Calculated properties

We ran r2SCAN meta-GGA on trigonal In3Rh2 (space group P-3m1) and found that its unit-cell parameter a is 4.488 angstrom, its lattice parameter c is 5.493 angstrom, its theoretical density is 9.536 g/cm^3, its average nearest-neighbor distance is 2.723 angstrom, its shortest bond length from In to its first coordination sphere is 2.719 angstrom and its maximum first-shell bond length around indium is 3.236 angstrom. We ran PET-OMAD-S (machine-learned potential) on tetragonal HgMg3S4 (space group P-4m2) and found that its formation energy from the elements is -1.11 eV atom⁻¹. We ran BLYP on hexagonal CdGaSc (space group P-6m2) and found that its DOS near EF (about ±0.2 eV) is 0.726 states/eV per atom and its mean carrier speed at the Fermi energy is 4.279 10⁵ m/s. We ran GGA-PBEsol on tetragonal InMgNi2 (space group P4/mmm) and found that its polycrystalline longitudinal sound velocity is 4.882 km/s, its transverse elastic wave velocity in the polycrystal is 2.402 km/s and its θD from the mean sound velocity is 331.4 K. We ran MEAM (force field) on hexagonal aluminum nitride (space group P63/mmc) and found that its cell volume per atom is 9.0 Å^3/atom. Experimentally, AlN (P63mc) has a volume of 10.43 Å³/atom (diffraction). When cubic Sc2Se4Sn (space group Fd-3m) is calculated with GGA-PBEsol, the cell volume per atom is 26.8 Å^3/atom. We ran OFR2 on rhombohedral F6MoV (space group R-3) (+2.25% [11-20] uniaxial strain) and found that its total magnetic moment per atom is 0.62 μB/atom. When tetragonal Co2FeMn (space group P4/mmm) is calculated with r2SCAN meta-GGA, the DOS near EF (about ±0.4 eV) is 0.523 states/eV per atom, the spin polarization near the Fermi level is 19.85 %, the highest zone-center phonon frequency of the computed cell is 327.1 cm^-1 and the largest atomic spin magnetic moment is 3.171 Bohr magnetons. When cubic F6In2MgMn (space group Fm-3m) is calculated with GGA-PBEsol, the wavenumber of the lowest-lying optical phonon at the Brillouin zone centre (negative if imaginary) is 24.67 cm^-1. When β-lead(II) fluoride is calculated with GGA-PBEsol, the GH is 24.08 GPa, the E_VRH is 65.45 GPa, the elastic modulus C11 is 113.1 GPa, the elastic modulus C12 is 59.61 GPa, the elastic modulus C44 is 22.44 GPa and the highest zone-center phonon frequency of the computed cell is 327.0 cm^-1. When PbF2 (Fm-3m) is measured, the shear modulus is 22.43 GPa (fluorite, 298 K, Hill average of single-crystal elastic constants, resonance), the Young's modulus is 60.6 GPa (β), the C11 is 88.8 GPa (cubic, single crystal, 300 K), the C12 is 47.2 GPa (fluorite, single crystal) and the C44 is 24.54 GPa (fluorite, single crystal). When VRu2Si (space group P4/mmm) is calculated with WC, the calculated bandgap energy is 0.00 eV. We ran r2SCAN meta-GGA on monoclinic GaInSSe (space group Pm) and found that its cell volume per atom is 30.0 Å^3/atom. When rhombohedral Be2Cd3Se5 (space group R3m) is calculated with DD-r2SCANH, the calculated bandgap energy is 2.30 eV. We ran PET-OMat-S (machine-learned potential) on orthorhombic AlZr5 (space group Cmmm) and found that its wavenumber of the lowest-lying optical phonon at the Brillouin zone centre (negative if imaginary) is 100.3 cm^-1. When MnCo (space group Pmma) is calculated with r2SCAN meta-GGA, the wavenumber of the lowest-lying optical phonon at the Brillouin zone centre (negative if imaginary) is 157.1 cm^-1. We ran DFT-LDA on tetragonal Li2S4SnZn (space group I-42m) and found that its directionally averaged hole effective mass (harmonic mean) is 0.533 mₑ, its GH is 19.58 GPa, its E_VRH is 51.95 GPa, its elastic modulus C11 is 69.54 GPa and its elastic modulus C12 is 51.57 GPa.